DFT results

ordered Hf0.5Zr0.5S3 in #6
functional: r2SCAN+rVV10
B_0: 44 GPa

orthorhombic perovskite CaHfS3
functional: r2SCAN+rVV10
B_0: 80 GPa

Fe2Be3B in R-3m
functional: r2SCAN
B_0: 185 GPa

Mg2(BO3)F in Pnma
functional: r2SCAN
B_0: 132 GPa

Pb2SiSe4 in #14
functional: r2SCAN+rVV10
B_0: 21 GPa

CuZn16Sn15Sb16As16 in #1
functional: r2SCAN+rVV10
B_0: 57 GPa

Ruddlesden–Popper Sr3Ti2O7 in #139
functional: r2SCAN
B_0: 154 GPa

alpha-BaCaAlF7
functional: r2SCAN+rVV10
B_0: 74 GPa

MnCoAl5 in Cmcm
functional: r2SCAN
B_0: 116 GPa

Cu16Zn7NiSn8Se24S8 in #1
functional: r2SCAN
B_0: 67 GPa

Ba3V4O13 in #15
functional: r2SCAN
B_0: 45 GPa

Zn2As2O7 in C2/m
functional: r2SCAN
B_0: 122 GPa

Li2PbSiO4 in P3121
functional: r2SCAN
B_0: 85 GPa

La2Pt2O7 in #227
functional: r2SCAN
B_0: 192 GPa

Gd3Co2Ge7 in Cmmm
functional: r2SCAN
B_0: 102 GPa

Ti2NiSi2 in #12
functional: r2SCAN
B_0: 171 GPa

W3B2 in #127
functional: LDA
B_0: 365 GPa

Sr3CdO4 in #65
functional: r2SCAN+rVV10
B_0: 106 GPa

Sc3MgIn in #63
functional: r2SCAN
B_0: 62 GPa

CaHf4N6 in C2/m
functional: r2SCAN
B_0: 157 GPa

Cu2HgSnTe2Se2 in C2
functional: r2SCAN+rVV10
B_0: 57 GPa

Ca4RhZn in #216
functional: r2SCAN
B_0: 33 GPa

CrTaO4 in #109
functional: r2SCAN
B_0: 234 GPa
measured: CrTaO4 (alloy, P42/mnm): bulk modulus = 181 GPa

Ta4BeAl in P4/mcc
functional: r2SCAN+rVV10
B_0: 196 GPa